## wurtzite boron nitride, external pressure of 8 GPa
GW (G0W0 from PBE) results
calculated smallest direct gap: 10.36 eV
experiment: BN (hexagonal (h-BN), P63/mmc): smallest direct gap 6.4 eV (film, 300 K, photocurrent spectroscopy)

## LiO$_3$Br [#160]
PBE+D3 results
calculated smallest direct gap: 3.207 eV

## AlB$_2$N$_2$P [#119]
HSE06@PBE results
calculated smallest direct gap: 2.175 eV

## wurtzite InN [P63mc]
r²SCAN0 results
calculated smallest direct gap: 1.619 eV
experiment: band gap 0.7 eV (300 K, direct)

## ordered Cd$_{0.5}$Zn$_{0.5}$S [#115]
PBE0 results
calculated smallest direct gap: 3.079 eV

## CuAu-ordered GaP$_{0.5}$As$_{0.5}$, ε$_{biax}$ = +1.5% in the (001) plane
PBE+D3 results
calculated smallest direct gap: 0.703 eV
experiment: GaP0.5As0.5 (alloy, F-43m): smallest direct gap 2.04 eV (polycrystal, 1e+17 carriers per cm³, 300 K, electroreflectance)

## rutile tin dioxide [#136], ε$_{biax}$ = -2% in the (001) plane
HSE06+D3(BJ) results
calculated smallest direct gap: 2.969 eV
experiment: unstrained SnO2 (rutile, P42/mnm): band gap 3.7 eV

## PbFBr [#129]
HSE results
calculated smallest direct gap: 3.545 eV